DFT results

Q: What does r2SCANh give for LiNbO3-type zinc metatitanate [R3c, #161]?
A: The computed electronic band gap is 4.2 eV.
When ZnTiO3 (R-3) is measured, the band gap is 3.06 eV.

Q: What does HSE06 give for Mg3MnTe4 [P-3m1]?
A: The computed electronic band gap is 1.5 eV.

Task: estimate the optB86b-vdW result for trigonal HgSbP [P3m1, #156].
Answer: computed electronic band gap 0.0 eV

Task: estimate the r2SCAN+D4 result for rhombohedral nitrogen [R3̄c, #167].
Answer: computed electronic band gap 8.1 eV
Experiment gives N2 (Pa-3) an optical gap of 8.5 eV (film, 6 K, VUV absorption).